We ran PET-OMat-S (machine-learned potential) on MnCoAgGe in F-43m and found that its frequency of the lowest Γ-point optical mode (negative values denote imaginary frequencies) is 104.6 cm⁻¹.

We ran PBE on ordered TaAs₀.₅P₀.₅ in Imm2 and found that its longest center-to-vertex distance in the Ta coordination polyhedron is 2.625 Å.

When ordered Mg₀.₅Hg₀.₅Te in P3m1 is calculated with PBEsol, the heat of formation is -0.47 eV per atom.

When Cr₂MoN₄W in P3m1 is calculated with SevenNet-l3i5 (machine-learned potential) (remark: without LO-TO splitting), the highest-frequency Γ mode without LO–TO splitting is 728 cm⁻¹.

We ran SevenNet-l3i5 (machine-learned potential) on Ca₂HfO₆Ru in C2/m and found that its heat of formation is -2.57 eV per atom.

We ran PBEsol on Li2CdSiO4 in C2/m (-1.2% biaxial strain in the (001) plane) and found that its cell parameter a is 9.557 Å, its length of lattice vector b is 2.793 Å, its length of lattice vector c is 5.719 Å, its D_calc is 4.774 g cm⁻³, its mean NN distance is 1.895 Å and its shortest Si–neighbor distance in the first coordination shell is 1.769 Å.

When Hf₂O₅Zn in Cmcm is calculated with SevenNet-l3i5 (machine-learned potential), the bulk modulus B is 150 GPa.

We ran optB88-vdW on wurtzite gallium nitride ([1-100] axis strained uniaxially by -1.2%) and found that its frequency of the lowest Γ-point optical mode (negative values denote imaginary frequencies) is 128.7 cm⁻¹.

We ran LDA on CuGeSSe in Pmn2₁ and found that its electronic density of states near the Fermi level (within about 0.2 eV) is 0.400 states/eV per atom.

When BaMgS₂ in R-3m is calculated with PET-OMAD-S+D3(BJ) (machine-learned potential), the atomic volume is 23.0 Å3/atom.

When NbO₄Sb in P-4m2 is calculated with PBE (remark: doubtful: the gap is so narrow that the bands may be crossed or inverted), the theoretical lowest direct band-gap energy E_dir is 0.438 eV. Experiment gives NbO4Sb (Pna21) a band gap of 3.12 eV (powder).

We ran WC on CHfSiSn in R3m (P = 3 GPa) and found that its electronic density of states near the Fermi level (within about 0.2 eV) is 0.380 states/eV per atom.

When Ba₂FeMnO₆ in P4/mmm ([100] axis strained uniaxially by -0.8%) is calculated with PBEsol, the electronic density of states near the Fermi level (within about 0.2 eV) is 0.338 states/eV per atom, the spin polarization around the Fermi energy is 58.80 %, the total energy per atom referenced to zero strain is 0.527 meV atom⁻¹ and the uniaxial tensile stress (negative in compression) is -1.634 GPa.

We ran PBE on In4CdAs4S in R3m and found that its D_calc is 5.170 g cm⁻³, its mean NN distance is 2.634 Å, its cell parameter a is 4.350 Å, its length of lattice vector c is 53.13 Å and its average of the 4 shortest interatomic distances from the In site is 2.662 Å.

We ran r²SCAN on ScAl2InO6 in R3 and found that its electron band mass is 0.44 mₑ.

When ordered Cd₀.₂₅Zn₀.₇₅O in Pm ([010] axis strained uniaxially by -1%) is calculated with HSE06@PBE, the theoretical lowest direct band-gap energy E_dir is 1.940 eV. When Cd0.25Zn0.75O (alloy, P63mc) is measured, the band gap is 2.46 eV (film, near-band-edge luminescence).

We ran r²SCAN on rock salt potassium chloride in Fm-3m (remark: without LO-TO splitting) and found that its highest-frequency Γ mode without LO–TO splitting is 147 cm⁻¹. In experiments on it, the highest zone-centre phonon is 145.4 cm⁻¹.

When BiSe₄V in P-6m2 is calculated with PBE+D3(BJ), the atomic volume is 23.0 Å3/atom.

We ran LDA on GeSb2Se4 in R3m (remark: doubtful: it includes the strain energy of another functional's geometry) and found that its energy relative to the I-4m2 phase is -68.93 meV atom⁻¹.

When CSi₂ in P3m1 is calculated with PBEsol, the heat of formation is 0.19 eV per atom.

When Bi₂NiO₄ in P4₂/mbc is calculated with PBE+U, the maximum site-projected spin moment is 1.780 Bohr magnetons.

When Fe₃Ni₃Pt in R3m is calculated with PET-OMat-S (machine-learned potential), the heat of formation is 0.01 eV per atom.

We ran PBEsol on CuIr in Pm-3m and found that its atomic volume is 12.7 Å3/atom.

We ran r²SCAN on ordered Ge₀.₅Si₀.₅O₂ in P2 and found that its D_calc is 3.489 g cm⁻³, its mean NN distance is 1.651 Å, its cell parameter a is 5.529 Å, its length of lattice vector b is 4.951 Å, its length of lattice vector c is 8.592 Å and its lattice angle β of the conventional cell is 90.07 deg.